First-principles data

We ran DFT (PBE) on BaPb3Al2Nb2O12 (I4mm) and found that its volume is 12.9 Å^3/atom.
When CsCl-type LiAg (Pm-3m) (+2% uniaxial strain along [110]) is calculated with vdW-DF-C09, the volume is 15.1 Å^3/atom. In the lab, unstrained LiAg (Pm-3m) shows a volume of 15.90 Å³/atom (diffraction).